Simulation summary

AlB₂N₂P [Cm] by PBEsol -> cell volume per atom 12.9 Å³/atom
N₈Si₃Zr₃ [R3̄m] by PBE -> ΔE_f -0.96 eV per atom
InGa3Te4 [P3m1], -1.6% biaxial strain in the (0001) plane by PBE+D3(BJ) (remark: doubtful: the k-points may have missed a band edge, or a crossing of bands) -> effective mass of electrons 0.33 m₀
O₆Pb₂TiZr [Pmm2] by WC (remark: doubtful: it includes the strain energy of another functional's geometry) -> ΔE_f -2.54 eV per atom
TeZn [P6₂22] by BLYP+D3(BJ) -> directional harmonic mean hole mass ⟨1/m_h*⟩⁻¹ 0.307 m₀, G_H 32.52 GPa, aggregate Young's modulus Y (VRH) 83.58 GPa, Poisson's ratio (Hill) 0.285, longitudinal wave speed c_L in a polycrystal 4.121 km s⁻¹, polycrystalline transverse sound velocity 2.260 km s⁻¹ [measured: TeZn (F-43m): shear modulus 23.4 GPa, Young's modulus 61.1 GPa, Poisson's ratio 0.3 (isotropic average of measured elastic constants), longitudinal speed of sound 3.8 km/s (298 K); TeZn (zinc blende, F-43m): hole mass 0.6 m_e (single value)]
Sn2Si2CGe3 [R3m] by LDA (remark: doubtful: it includes the strain energy of another functional's geometry) -> ΔE_f 0.50 eV per atom
HfPtS4 [P2/m] by LDA -> theoretical band gap 0.66 eV
HfZrPtP [P21/m], on the lattice of HfZrNiP by PBE -> average DOS within approximately ±0.2 eV of the Fermi level 0.450 states/eV per atom
BiCo₇O₁₂ [Im3̄] by PBE+U -> largest single-site spin moment (m_max) 1.950 μB
ScCuTe2 [P3m1], +2% uniaxial strain along [11-20] by PBE -> ΔE vs. the undeformed cell 1.973 meV/atom, uniaxial stress (+ tensile, − compressive) 1.232 GPa
CeOSe [F-43m] by r²SCAN+D3(BJ) -> cell volume per atom 20.5 Å³/atom
MgZn3O4 [Amm2], -3.6% uniaxial strain along [010] by PET-MAD-S 1.6+D3(BJ) (machine-learned potential) -> cell volume per atom 11.5 Å³/atom
AuB₃Sb₃ [Pm] by PBE -> theoretical band gap 0.00 eV
rh-In₂O₃ by LDA -> energy relative to the Pbcn phase -11.30 meV/atom
CoNiPt₂ [Pmmm] by PBEsol -> lattice parameter along the a axis 2.667 Å, unit cell dimension b 3.616 Å, unit cell dimension c 5.338 Å, ρ 16.38 g/cc, average nearest-neighbour interatomic distance 2.612 Å, minimum first-shell distance around Ni 2.614 Å
NSc [P6₃/mmc], ε_biax = +0.75% in the (0001) plane by optB88-vdW -> theoretical band gap 0.48 eV [measured: unstrained NSc (Fm-3m): band gap 0.9 eV]